Comparing methods with experiment: volume

### KNO3-III
| source | value | notes |
|---|---|---|
| PBEsol | 15.32 Å³/atom | calculated |
| LDA | 13.26 Å³/atom | calculated |
| PBE | 16.6 Å³/atom | calculated |
| lab | 15.92 Å³/atom | diffraction |
| lab | 15.04 Å³/atom | 123 K, diffraction |
| lab | 15.53 Å³/atom | 298 K, diffraction |

### cubic Ti3Sb
| source | value | notes |
|---|---|---|
| LDA | 16.55 Å³/atom | calculated |
| r2SCAN | 17.85 Å³/atom | calculated |
| PBE | 17.77 Å³/atom | calculated |
| lab | 17.76 Å³/atom | diffraction |

### SmNi4P2 (Pnnm)
| source | value | notes |
|---|---|---|
| LDA | 12.59 Å³/atom | calculated |
| lab | 13.60 Å³/atom | diffraction |

### Zn2(AsO4)(OH) (P-1)
| source | value | notes |
|---|---|---|
| LDA | 11 Å³/atom | calculated |
| PBE | 11.83 Å³/atom | calculated |
| PBEsol | 11.52 Å³/atom | calculated |
| lab | 11.64 Å³/atom | diffraction |

### cubic Laves phase CeNi2
| source | value | notes |
|---|---|---|
| r2SCAN | 15.05 Å³/atom | calculated |
| PBE | 15.52 Å³/atom | calculated |
| lab | 15.87 Å³/atom | diffraction |
| lab | 15.71 Å³/atom | diffraction |

### SmFeO3 (Pnma)
| source | value | notes |
|---|---|---|
| r2SCAN | 11.69 Å³/atom | calculated |
| SevenNet-0 (machine-learned potential) | 12.08 Å³/atom | calculated |
| PBEsol | 10.71 Å³/atom | calculated |
| lab | 11.63 Å³/atom | diffraction |
| lab | 11.64 Å³/atom | 296 K, diffraction |

### C6H5BrN2 (P21/c)
| source | value | notes |
|---|---|---|
| r2SCAN+rVV10 | 11.77 Å³/atom | calculated |
| lab | 12.28 Å³/atom | 173 K, diffraction |

### DyHg2 (P6/mmm)
| source | value | notes |
|---|---|---|
| r2SCAN | 23.57 Å³/atom | calculated |
| lab | 23.27 Å³/atom | diffraction |

### FeC4O4·2H2O (R-3)
| source | value | notes |
|---|---|---|
| r2SCAN+U+rVV10 | 12.13 Å³/atom | calculated |
| lab | 12.18 Å³/atom | 298 K, diffraction |

### C6H8ClCuN2 (C2/c)
| source | value | notes |
|---|---|---|
| r2SCAN+rVV10 | 9.9 Å³/atom | calculated |
| lab | 10.47 Å³/atom | 200 K, diffraction |

### K3Er(SO4)3 (Pc)
| source | value | notes |
|---|---|---|
| r2SCAN | 14.86 Å³/atom | calculated |
| lab | 15.02 Å³/atom | diffraction |

### C5H7N9 (Pc)
| source | value | notes |
|---|---|---|
| r2SCAN+rVV10 | 9.91 Å³/atom | calculated |
| lab | 10.54 Å³/atom | 200 K, diffraction |

### AlPO4 (C2/c)
| source | value | notes |
|---|---|---|
| r2SCAN | 22.86 Å³/atom | calculated |
| lab | 22.51 Å³/atom | diffraction |
| lab | 22.45 Å³/atom | diffraction |

### Nd2Zr2O7 (Fd-3m)
| source | value | notes |
|---|---|---|
| PBE0 | 13.87 Å³/atom | calculated |
| LDA | 13.38 Å³/atom | calculated |
| PBEsol | 13.53 Å³/atom | calculated |
| lab | 13.86 Å³/atom | diffraction |

### Ag5Zn8 (I-43m)
| source | value | notes |
|---|---|---|
| PBEsol | 15.09 Å³/atom | calculated |
| CHGNet 0.3.0 (machine-learned potential) | 16.17 Å³/atom | calculated |
| r2SCAN | 15.42 Å³/atom | calculated |
| lab | 15.62 Å³/atom | diffraction |

### CH7N7O4 (P-1)
| source | value | notes |
|---|---|---|
| r2SCAN+rVV10 | 8.87 Å³/atom | calculated |
| lab | 9.66 Å³/atom | 293 K, diffraction |